DFT results

DFT (LDA) predicts that HfZrN2 (space group Pmmn) (remark: doubtful: it includes the strain energy of another functional's geometry) has a ΔE vs. P-6m2 order of -0.945 meV/atom.
BLYP predicts that MnCoNi2 (space group Pmmm) (uniaxial strain ε = +1.5% along [010]) has an electronic DOS in a window of about ±0.2 eV centered on the Fermi energy of 0.949 states/eV per atom, a mean Fermi speed of 2.679 10⁵ m/s, a degree of spin polarisation around EF of -20.95 % and a largest local spin magnetic moment μ_spin of 3.167 μ_B.
DFT (PBE) predicts that Na6ZnGa2 (space group R-3m) has an E_form of -0.01 eV atom⁻¹.
rev-vdW-DF2 gives ordered WS0.75Te1.25 (space group Pm) (+2% uniaxial deformation along [010], cell otherwise fixed) an electronic DOS in a window of about ±0.4 eV centered on the Fermi energy of 0.282 states/eV per atom, a strain energy per atom of 4.353 meV/atom and a uniaxial stress (tension positive) of 2.845 GPa.
HSE06@PBE gives Li2CaSiO4 (space group I-42m) (at 10 GPa) a calculated band-gap energy of 7.89 eV.
DFT (LDA) gives Mg5SnO6 (space group Cm) (remark: doubtful) a directional harmonic mean hole mass ⟨1/mh*⟩⁻¹ of 4.029 mₑ.
MACE-MPA-0 (machine-learned potential) predicts that ordered In0.5Ga0.5N (space group P3m1) (biaxial ε∥ = +1.2%, (0001) plane) has an atomic volume of 14.1 Å³ per atom.
PBE+D3(BJ) gives WMoS2Se2 (space group P-6m2) (-0.5% uniaxial strain along [1-100]) a me* of 0.65 mₑ.
LAK gives C15 CaAl2 (space group Fd-3m) (at 0.5 GPa) an electronic DOS in a window of about ±0.2 eV centered on the Fermi energy of 0.395 states/eV per atom.
DFT (LDA) predicts that MoReS2Se2 (space group P3m1) has a total magnetic moment per atom of 0.00 Bohr magnetons per atom.
DFT (PBEsol) predicts that MgSb2 (space group P2_1/m) has an electronic DOS in a window of about ±0.4 eV centered on the Fermi energy of 0.364 states/eV per atom.
PBE+D3(BJ) gives VPtS2Se2 (space group P-3m1) (biaxial ε∥ = +1.6%, (0001) plane) a (0001) out-of-plane strain of -2.038 %.
DFT (PBE) predicts that Lu4Cr3Ga16 (space group P4/mmm) has a lattice constant a of 6.125 Å and a c of 11.14 Å.
Experiment gives unstrained Si3N4 (cubic spinel, Fd-3m) a band gap of 4.8 eV (powder, soft X-ray absorption and emission spectroscopy). PBE+D3(BJ) gives willemite-II Si3N4 (uniaxial strain ε = +1.5% along [001]) a calculated minimum direct band gap of 4.176 eV.
DFT (r2SCAN) predicts that ordered Sn0.1Si0.4Ge0.5 (space group I-4) (uniaxial strain ε = +1% along [001]) has a me* of 0.26 mₑ.
DFT (PBEsol) predicts that PbSrRu2O6 (space group Fm-3m) (remark: doubtful: the k-mesh, or the interpolation on it, may be too coarse) has an electronic DOS in a window of about ±0.2 eV centered on the Fermi energy of 0.509 states/eV per atom and a largest local spin magnetic moment μ_spin of 1.131 μ_B.
MACE-MPA-0 (machine-learned potential) gives Ca5ZnO6 (space group Amm2) an E_form of -2.74 eV atom⁻¹.
DFT (r2SCAN) predicts that C15 SrPd2 (space group Fd-3m) (in the unit cell of SrRh2) (remark: without LO-TO splitting) has a highest Γ-point phonon frequency of 249 1/cm.
Experimentally, SbFeO2F2 (C2/c) has a = 11.913, b = 4.96, c = 5.5 Å (single crystal, 293 K, single-crystal X-ray diffraction, on the paper's own axes). DFT (r2SCAN) predicts that SbFeO2F2 (space group C2/c) (at 2 GPa) has a lattice constant a of 11.81 Å, a lattice constant b of 4.922 Å, a c of 5.432 Å, a crystal density of 5.378 g/cm³, an average nearest-neighbour interatomic distance of 1.957 Å and a shortest Sb nearest-neighbour distance of 2.002 Å.
DFT (LDA) gives GaAlNAs (space group R3m) an electronic DOS in a window of about ±0.2 eV centered on the Fermi energy of 0.133 states/eV per atom.
PBEsol+SOC gives NbTa2 (space group P-3m1) (in the unit cell of NbMo2) an electronic DOS in a window of about ±0.2 eV centered on the Fermi energy of 1.173 states/eV per atom and a mean Fermi speed of 5.322 10⁵ m/s.
DFT (PBE) predicts that TiSiN2O (space group Cc) has a crystal density of 2.768 g/cm³, an average nearest-neighbour interatomic distance of 1.719 Å, a lattice constant a of 9.607 Å, a lattice constant b of 5.845 Å, a c of 5.127 Å and a conventional unit cell angle β of 90.07 deg.
DFT (PBEsol) gives ordered Ge0.25Si0.75 (space group R3m) (biaxial ε∥ = -1.5%, (0001) plane) a strain energy per atom of 6.109 meV/atom and a mean biaxial stress (tension positive) of -3.170 GPa.
DFT (PBE) predicts that layered LiNiO2 (space group R-3m) (+1.5% biaxial strain in the (0001) plane, other dimensions held) has a mean Fermi speed of 1.512 10⁵ m/s, a degree of spin polarisation around EF of 99.95 %, a largest local spin magnetic moment μ_spin of 0.768 μ_B, a strain energy per atom of 3.882 meV/atom and a mean biaxial stress (tension positive) of 5.221 GPa.